{"compound": "NaInO₂ (sodium indate)", "space_group": "No. 166", "method": "GGA-PBEsol", "mean atomic volume [Å^3/atom]": 12.4}
{"compound": "ordered In₀.₅Al₀.₅P₀.₅As₀.₅", "space_group": "No. 25", "system": "-0.5% (001) biaxial strain", "method": "GGA-PBEsol", "mean atomic volume [Å^3/atom]": 23.9}
{"compound": "wurtzite indium(III) nitride", "system": "P = 3 GPa", "experimental value": "InN (P63mc) at ambient pressure: volume = 15.39 Å³/atom (diffraction)", "method": "PET-MAD-S 1.6 (machine-learned potential)", "mean atomic volume [Å^3/atom]": 15.2}
{"compound": "LiHF₂ (lithium hydrogen difluoride)", "space_group": "No. 140", "method": "GGA-PBEsol", "mean atomic volume [Å^3/atom]": 7.7}
{"compound": "zinc-blende cadmium(II) sulfide", "space_group": "No. 216", "system": "P = 0.5 GPa", "experimental value": "CdS (F-43m) at ambient pressure: volume = 24.81 Å³/atom (diffraction)", "method": "rSCAN", "mean atomic volume [Å^3/atom]": 25.0}
{"compound": "ordered Hf₀.₅Ti₀.₅N", "space_group": "No. 123", "system": "(1+1) SL", "method": "GGA-PBE", "mean atomic volume [Å^3/atom]": 10.8}
{"compound": "LiAlSi", "space_group": "No. 216", "system": "P = 10 GPa", "experimental value": "LiAlSi (F-43m) at ambient pressure: volume = 17.38 Å³/atom (diffraction)", "method": "r²SCAN", "mean atomic volume [Å^3/atom]": 15.3}
{"compound": "AlB2-type niobium diboride", "method": "vdW-DF-C09", "mean atomic volume [Å^3/atom]": 9.2}
{"compound": "C40 chromium disilicide", "experimental value": "volume = 12.02 Å³/atom (diffraction)", "method": "r²SCAN", "mean atomic volume [Å^3/atom]": 11.6}
{"compound": "GaAlSb2", "space_group": "P-4m2", "system": "+2.4% biaxial strain in the (001) plane", "method": "rSCAN", "mean atomic volume [Å^3/atom]": 30.0}
{"compound": "delta-hafnium mononitride", "experimental value": "volume = 11.53 Å³/atom (diffraction)", "method": "PET-OMAD-S (machine-learned potential)", "mean atomic volume [Å^3/atom]": 11.4}
{"compound": "Heusler HfPd₂Al", "system": "P = 16 GPa", "method": "LDA", "mean atomic volume [Å^3/atom]": 14.5}
{"compound": "hexagonal diamond tin", "space_group": "No. 194", "experimental value": "Sn (I41/amd): volume = 27.06 Å³/atom (298 K, diffraction)", "method": "GGA-PBEsol", "mean atomic volume [Å^3/atom]": 34.8}
{"compound": "Sr2SO", "space_group": "P4/mmm", "method": "GGA-PBEsol", "mean atomic volume [Å^3/atom]": 22.3}
{"compound": "cubic zinc(II) sulfide", "system": "P = 3 GPa", "experimental value": "ZnS (F-43m) at ambient pressure: volume = 19.78 Å³/atom (diffraction)", "method": "CHGNet 0.3.0 (machine-learned potential)", "mean atomic volume [Å^3/atom]": 19.5}
{"compound": "antiperovskite Sr₃NSb", "space_group": "No. 221", "system": "P = 2 GPa", "method": "rev-vdW-DF2", "mean atomic volume [Å^3/atom]": 27.1}
{"compound": "ordered Ga₀.₅In₀.₅N", "space_group": "No. 166", "method": "PET-OMat-S (machine-learned potential)", "mean atomic volume [Å^3/atom]": 11.4}
{"compound": "cubic lithium iodide", "system": "-0.75% (001) biaxial strain", "experimental value": "unstrained LiI (Fm-3m): volume = 27.00 Å³/atom (diffraction)", "method": "LDA", "mean atomic volume [Å^3/atom]": 24.4}
{"compound": "YScInN₃", "space_group": "No. 156", "method": "GGA-PBEsol", "mean atomic volume [Å^3/atom]": 12.6}
{"compound": "AlB2-type scandium diboride", "space_group": "No. 191", "system": "-0.8% (10-10) biaxial strain", "experimental value": "unstrained ScB2 (P6/mmm): volume = 10.08 Å³/atom (diffraction)", "method": "r²SCAN", "mean atomic volume [Å^3/atom]": 9.9}
{"compound": "HfNbC₂", "space_group": "No. 123", "method": "GGA-PBEsol", "mean atomic volume [Å^3/atom]": 11.6}
{"compound": "Zr₂Ir", "space_group": "No. 140", "method": "SevenNet-l3i5 (machine-learned potential)", "mean atomic volume [Å^3/atom]": 20.4}
{"compound": "alpha-LiBi", "method": "GGA-PBEsol", "mean atomic volume [Å^3/atom]": 23.1}
{"compound": "ordered Sc₀.₅Al₀.₅N", "space_group": "No. 115", "system": "-0.8% (001) biaxial strain", "method": "r2SCAN+rVV10", "mean atomic volume [Å^3/atom]": 12.3}